DFT results

r2SCAN run on In2AlP2As (space group No. 156) finished: electron effective mass m* = 0.10 m_e
PET-OMAD-S (machine-learned potential) run on GaAlAsSb (space group No. 156), ε_[0001] = -1.6%, uniaxial finished: energy difference ΔE with respect to the unstrained lattice = 2.179 meV/atom, σ_uniaxial (tensile > 0) = -1.716 GPa
PBE run on K2Ag2SeTe (space group No. 99) finished: computed band-gap energy = 0.63 eV
PET-MAD-S 1.6 (machine-learned potential) run on Sr2Bi2O4BrCl (space group No. 38) finished: cell volume per atom = 20.7 Å^3/atom
PET-OMAD-S (machine-learned potential) run on WTe2, sheet, +0.5% biaxial strain in its plane finished: energy difference ΔE with respect to the unstrained lattice = 0.544 meV/atom, mean normal membrane stress (tension positive) = 0.482 N/m
PBEsol run on ordered Ge0.5Si0.5O2 (space group No. 150), -2% (0001) biaxial strain finished: directionally averaged hole effective mass (harmonic mean) = 2.122 m_e, energy difference ΔE with respect to the unstrained lattice = 2.985 meV/atom, average of the two in-plane principal stresses (tension taken as positive) = -1.382 GPa
HSE06@PBE run on AsP, 2D slab finished: valence band maximum below the vacuum level = 4.81 eV
r2SCAN run on ZrTa5C6 (space group No. 164) finished: cell parameter a = 3.181 angstrom, cell parameter along the c axis = 15.60 angstrom, theoretical density = 12.98 g/cm3, average nearest-neighbor distance ⟨dNN⟩ = 2.238 angstrom, distance from carbon to the closest atom in its first coordination shell = 2.222 angstrom, largest C–ligand distance in the first coordination shell = 2.320 angstrom
PBEsol run on RbMgHBr2 (space group No. 47) finished: formation energy per atom = -1.25 eV atom⁻¹
PBEsol run on CrVCN (space group No. 123) finished: electronic DOS in a window of about ±0.2 eV centered on the Fermi energy = 0.867 states/eV per atom, Fermi velocity averaged over the Fermi surface = 2.913 10⁵ m/s, spin polarization near the Fermi level = 24.69 %, polycrystalline shear modulus in the Voigt-Reuss-Hill approximation = 167.2 GPa, Hill-averaged Young's modulus = 421.8 GPa, stiffness matrix element C11 = 472.4 GPa
revPBE run on GdSb (space group No. 139) finished: electronic DOS in a window of about ±0.4 eV centered on the Fermi energy = 0.165 states/eV per atom, largest local magnetic moment (spin contribution) = 7.136 Bohr magnetons
PBE run on β-SiC, ε_[001] = -1%, uniaxial (remark: without LO-TO splitting) finished: highest-frequency Γ mode without LO–TO splitting = 780 cm⁻¹ [measured: unstrained SiC (3C (zinc blende), F-43m): highest zone-centre phonon = 797.5 cm⁻¹ (292 K, FTIR reflectance)]
PET-MAD-S 1.6 (machine-learned potential) run on Ta2NbWAl12 (space group No. 47), pressure: 20 GPa finished: cell volume per atom = 13.7 Å^3/atom
PBE run on cubic perovskite LiSrH3 finished: formation energy per atom = -0.53 eV atom⁻¹
r2SCAN run on SrCrGe2O7 (space group No. 63) finished: magnetization M = 0.18 Bohr magnetons per atom
PET-OMat-S (machine-learned potential) run on Pt5B4 (space group No. 194) finished: formation energy per atom = -0.07 eV atom⁻¹
r2SCAN run on Co2NiSi6 (space group No. 65) finished: electronic DOS in a window of about ±0.4 eV centered on the Fermi energy = 0.250 states/eV per atom
PBEsol run on Sn2Ge2Se5S3, 2D slab, in-plane εxx = εyy = -2.4% finished: average nearest-neighbor distance ⟨dNN⟩ = 2.487 angstrom, out-of-plane distance between the outermost atoms = 3.170 angstrom, distance from sulfur to the closest atom in its first coordination shell = 2.407 angstrom, largest S–ligand distance in the first coordination shell = 2.548 angstrom
MACE-MPA-0 (machine-learned potential) run on BaSrMn2O6 (space group No. 225) (remark: not the ground state) finished: polycrystalline shear modulus in the Voigt-Reuss-Hill approximation = 79.78 GPa, Hill-averaged Young's modulus = 190.3 GPa, stiffness matrix element C11 = 198.2 GPa, stiffness matrix element C12 = 55.85 GPa, stiffness matrix element C44 = 86.08 GPa, Poisson's ratio (Hill) = 0.193
TPSS run on SnHfSi2O8 (space group No. 6) finished: directionally averaged hole effective mass (harmonic mean) = 1.670 m_e
PW91 run on orthorhombic Ni2Ge finished: electronic DOS in a window of about ±0.4 eV centered on the Fermi energy = 0.496 states/eV per atom
PBE run on RuPtCu2Al8 (space group No. 5), -0.5% (001) biaxial strain finished: cell parameter a = 7.901 angstrom, b-axis lattice constant = 6.014 angstrom, cell parameter along the c axis = 7.952 angstrom, theoretical density = 5.723 g/cm3, average nearest-neighbor distance ⟨dNN⟩ = 2.557 angstrom, distance from copper to the closest atom in its first coordination shell = 2.513 angstrom
PET-OMat-S (machine-learned potential) run on SrScCu10 (space group No. 191), ε_[0001] = +3%, uniaxial finished: cell volume per atom = 15.1 Å^3/atom
PBEsol run on Y2Sb4Te9, 2D slab finished: valence band maximum below the vacuum level = 5.18 eV
PW91 run on rock-salt BaSe (space group No. 225) finished: computed direct band gap = 2.240 eV [measured: smallest direct gap = 3.66 eV (NaCl structure, 2 K, at X)]
HSE06@PBE run on wurtzite GaN (space group No. 186), [1-100] axis strained by +2%, remaining dimensions unchanged finished: computed band-gap energy = 2.74 eV [measured: unstrained GaN (P63mc): band gap = 3.4 eV (bulk)]
PBE0@PBE run on Sn3PbS2Se2, 2D slab, in-plane εxx = εyy = +1.5% finished: computed direct band gap = 2.404 eV
PBE run on BaFeO3 (space group Pm-3m), on the lattice of SrFeO3 finished: magnetization M = 0.70 Bohr magnetons per atom [measured: unstrained BaFeO3 (cubic perovskite, Pm-3m): saturation moment per atom = 0.7 μB (powder, in a saturating field, magnetisation)]
r2SCAN run on wurtzite Si0.5Ge0.5, +3.6% (0001) biaxial strain finished: cell parameter a = 4.044 angstrom, cell parameter along the c axis = 6.402 angstrom, theoretical density = 3.689 g/cm3, average nearest-neighbor distance ⟨dNN⟩ = 2.425 angstrom, distance from silicon to the closest atom in its first coordination shell = 2.425 angstrom, largest Si–ligand distance in the first coordination shell = 2.460 angstrom
PBE run on LiCl (space group P63mc), at 1 GPa finished: relative volume variation = -3.688 %
PBE run on Mg2ZrGeO6 (space group No. 146) (remark: doubtful) finished: directionally averaged hole effective mass (harmonic mean) = 1.745 m_e
PET-OMat-S (machine-learned potential) run on Sr2ZrTiO6 (space group No. 38), pressure: 6 GPa finished: cell volume per atom = 13.1 Å^3/atom